Simulation summary

Formula  Symmetry  Case  Theory  Remark  Result  experimental value
(100)-oriented AlAg2Au5 surface  Pbam, orthorhombic  14.0 Å thick layer  PBEsol  -  vacuum work function 4.71 eV  -
VLiRb2Br6  P-3m1, trigonal  -  LDA  -  DOS near E_F (about ±0.4 eV) 0.398 states/eV per atom; electron spin polarization in an energy window around E_F 100 %; maximum local spin moment 2.029 μB  -
AgNiPt4  P4/mmm, tetragonal  -  HSE06  -  DOS near E_F (about ±0.2 eV) 0.430 states/eV per atom; electron spin polarization in an energy window around E_F -24.69 %; maximum local spin moment 1.292 μB  -
RhAgTe4  P2/m  -  PBEsol  -  mean atomic volume 25.2 Å³ per atom  -
Bi4Ni3CoZr4  P-43m, cubic  -  HSE06  -  formation energy from the elements -0.44 eV per atom  -
(101)-oriented Co5Si surface  P4/mmm, tetragonal  5.0 Å thick layer  HSE06  -  calculated VBM–CBM gap 0.00 eV  -
RbMgAgTe2  -  (100) film, about 9 Å thick, with Se for the outermost Te  GAM  -  ionization potential (IP) 3.87 eV  -
Mo2S2SeTe  C2/m, monoclinic  two-dimensional structure, number of layers: 3  LDA  doubtful  ionization potential (IP) 4.76 eV  -
Ru4CrTi3  P4/mmm, tetragonal  -  HSE06  -  DOS near E_F (about ±0.2 eV) 0.252 states/eV per atom; electron spin polarization in an energy window around E_F 31.21 %; maximum local spin moment 2.958 μB  -
Sb2SeTe2  P-1, triclinic  -  r2SCAN+D3(BJ)  -  calculated VBM–CBM gap 0.27 eV  Sb2SeTe2 (alloy, R-3m): band gap = 0.42 eV (98 K, FTIR)
Ba2RhNi  R3m  (11-20) surface, 4.2 Å film  BEEF-vdW  doubtful: it includes the strain energy of another functional's geometry  surface energy γ 0.59 J/m2  -
Sr5Bi3  P63/mcm  Ge substituting for Bi, 1 in 12  r2SCAN  -  lattice parameter a 9.716 Å; c-axis lattice parameter 7.532 Å; avg. dopant–NN distance (11 neighbors) 3.645 Å; ΔV_atom/V_atom -0.893 %  -
SrLa7  Immm  (100) surface, 7.4 Å film  r2SCAN  -  avg. NN distance r_NN 3.572 Å; film thickness (nucleus to nucleus) 6.259 Å; shortest interatomic distance 3.434 Å  -
Li2TeCl6  P-31m, trigonal  -  HSE06+D3  -  mean atomic volume 24.0 Å³ per atom  -
H2MnP2O7  C2/c, monoclinic  P-site Si, substituted fraction x = 1/8  r2SCAN  -  calculated maximum bandgap in the neighbourhood of the Fermi energy 2.207 eV; calculated highest occupied to lowest unoccupied eigenvalue gap 0.061 eV  -
AlFe6Si5  Immm, orthorhombic  -  r2SCAN  -  DOS near E_F (about ±0.4 eV) 0.240 states/eV per atom  -
chalcopyrite SnZnAs2  -  Sn-site Hf, substituted fraction x = 1/8  HSE06  doubtful: it includes the strain energy of another functional's geometry  substitution energy E_sub -0.48 eV  -
Ir8BaP4  I4/m, tetragonal  -  HSEsol  -  calculated VBM–CBM gap 0.00 eV  -
InGaAl3P5  P1  neutral Al vacancy (site 2 of 3), 40-atom cell  HSE06  -  calculated maximum bandgap in the neighbourhood of the Fermi energy 1.094 eV; calculated highest occupied to lowest unoccupied eigenvalue gap 0.669 eV; net spin magnetic moment per cell 3 μB; maximum local spin moment 0.315 μB  -
Ni2CaSiAs  I4mm, tetragonal  -  HSE06  doubtful: it includes the strain energy of another functional's geometry  formation energy from the elements -0.70 eV per atom  -
GaS2  P-1, triclinic  two-dimensional structure, number of layers: 3  r2SCAN+D3(BJ)  -  cleavage energy E_cl 0.30 J/m2  -
α-cristobalite GeO2  -  Ge-site Ir, substituted fraction x = 1/8  PBEsol+SOC  doubtful: the moment doesn't fit the electron count, so bands are partly filled on this k-mesh  net spin magnetic moment per cell 2.722 μB; maximum local spin moment 1.581 μB; largest absolute orbital contribution to an atom's magnetic moment 0.399 μB  -
BiSO3F  P21/m  (110) surface, 7.6 Å film  HSEsol+SOC  -  E_vac − E_CBM 3.37 eV  -
In2Ag  Fm-3m, cubic  neutral N interstitial, supercell of 24 atoms, under indium-rich conditions  r2SCAN+SOC  doubtful  defect formation energy 2.48 eV  -
MgCoZn12  C2/m  (100) surface, 10.4 Å film  LDA  doubtful: it includes the strain energy of another functional's geometry  surface energy γ 1.89 J/m2  -
AlPdV6  Pm-3, cubic  neutral Pd monovacancy, vs. pure elements, 32 atoms/cell  PBEsol  -  defect formation energy 3.83 eV  -
Zn4RbP3  R-3m, rhombohedral  neutral O interstitial, vs. pure elements, 32 atoms/cell  GAM  doubtful: it includes the strain energy of another functional's geometry  defect formation energy -1.65 eV  -
(110)-oriented In4NiSr surface  Cmcm, orthorhombic  4.3 Å thick layer  SOGGA  -  calculated VBM–CBM gap 0.00 eV  -
ordered Si0.5Ge0.3125Sn0.1875  P3m1, trigonal  Si-site Mn (site 5 of 8), substituted fraction x = 1/24  HSE06  doubtful: the moment doesn't fit the electron count, so bands are partly filled on this k-mesh  calculated highest occupied to lowest unoccupied eigenvalue gap 0.000 eV; net spin magnetic moment per cell 4 μB; maximum local spin moment 4.146 μB  -
MgO2  Pa-3, cubic  Mg-site Cd, substituted fraction x = 1/16  HSE06  -  substitution energy E_sub 4.01 eV  -
SrAgIn2Sn  I4mm  (100) surface, 9.2 Å film  PBEsol  doubtful  DOS near E_F (about ±0.2 eV) 0.536 states/eV per atom  -
(11-20)-oriented SnSi8C surface  R3m, rhombohedral  5.6 Å thick layer  HSE06  doubtful: it includes the strain energy of another functional's geometry  surface energy γ 0.89 J/m2  -